We ran PBEsol on GaAl5As4Sb2 (#1) and found that its lattice constant a is 4.131 Å, its lattice constant b is 7.150 Å and its lattice constant c is 10.92 Å.
We ran PBEsol on a neutral vacant ruthenium site (Va_Ru) in RuCuAl4 (#166) (24-atom cell, μi = μi(pure element)) and found that its defect formation energy is 1.50 eV.
When a (11-20) slab of TiTaSi2 (#166) (5.4 Å thick) is calculated with r2SCAN, the density of states within about 0.2 eV of the Fermi level is 0.813 states/eV per atom.
We ran LDA (VWN) on a (110) slab of L21 MnAu2Al (4.5 Å thick) and found that its density of states within about 0.2 eV of the Fermi level is 0.530 states/eV per atom, its spin polarisation near the Fermi level is -8.87 % and its largest spin moment on one atom is 4.104 μB.
We ran PBE0@PBE on wurtzite GaN (P63mc) and found that its calculated smallest direct gap is 3.854 eV. Measurements on it find a band gap of 3.44 eV (2H, direct).
When In3NPAs (#44) is calculated with PBEsol, the elastic Debye temperature is 272.7 K.
When neutral antisite sulfur on the bismuth sublattice (S_Bi) in NaBiS2 (sodium bismuth sulfide) (#166) (supercell size: 28 atoms) is calculated with PBE, the mean outward shift of the defect site's first shell of neighbours is -0.003 Å and the largest shift of a host atom is 0.412 Å.
When a (001) slab of CrB-type strontium monosilicide (10.1 Å thick) is calculated with r2SCAN+rVV10 (remark: doubtful), the density of states within about 0.2 eV of the Fermi level is 0.287 states/eV per atom.
When SnSi2O6 (#5) is calculated with rigid-ion Morse (force field) (remark: doubtful: it relaxed to a cell whose proportions differ from the given one's by over 8%), the volume is 14.8 Å³ per atom.
When Nb substituting for Ti (site 1 of 2) in TiSiC2 (P3m1) (1 in 8) is calculated with SevenNet-0 (machine-learned potential), the substitution energy is 0.55 eV.
When a (100) slab of GeSc2Te4 (#119) (8.7 Å thick) is calculated with HSE06, the ionization potential is 4.90 eV.
When a (100) slab of TaNb3N4 (#44) (7.4 Å thick) is calculated with PET-MAD-S 1.6 (machine-learned potential), the surface energy is 2.64 J/m².
We ran HSE06@PBE on InGaAlSb3 (#44) and found that its calculated band gap is 0.88 eV.
When ZrSi2-type hafnium disilicide is calculated with PBEsol, the volume is 16.0 Å³ per atom. As measured, it has a volume of 16.23 Å³/atom (diffraction).
When In2Ga4AsSb5 (#6) is calculated with PBE+D3(BJ), the density of states within about 0.4 eV of the Fermi level is 0.073 states/eV per atom.
We ran LDA on PbAl2 (P-3m1) and found that its calculated band gap is 0.00 eV.
When a neutral vacant boron site (Va_B) (site 2 of 2) in FeNiB2 (#38) (24-atom cell, μi = μi(pure element)) is calculated with PBEsol, the defect formation energy is 0.97 eV.
When a freestanding sheet of ScFeCl6 (#146) (2L) is calculated with LAK, the largest spin moment on one atom is 4.054 μB.
We ran rev-vdW-DF2 on K2NaSb (#186) (remark: doubtful: it includes the strain energy of another functional's geometry) and found that its energy of formation is -0.42 eV per atom.
We ran PBE+D3(BJ) on neutral antisite selenium on the sulfur sublattice (Se_S) in In2Ga2SSe3 (#156) (supercell size: 32 atoms) and found that its mean outward shift of the defect site's first shell of neighbours is 0.045 Å and its largest shift of a host atom is 0.045 Å.
When a (11-20) slab of MnFeCo (#156) (4.8 Å thick) is calculated with LDA (remark: doubtful), the density of states within about 0.2 eV of the Fermi level is 1.745 states/eV per atom.
When Nb3WC4 (#221) is calculated with PBEsol, the bulk modulus is 338 GPa.
When a (0001) slab of MoFe3 (#194) (6.1 Å thick) is calculated with PBEsol, the net moment is 0.86 μB per atom.
When a neutral Ge interstitial in Sn2GeSi (P3m1) (32-atom cell, from the pure elements) is calculated with PW91 (remark: doubtful: it includes the strain energy of another functional's geometry), the defect formation energy is 1.97 eV.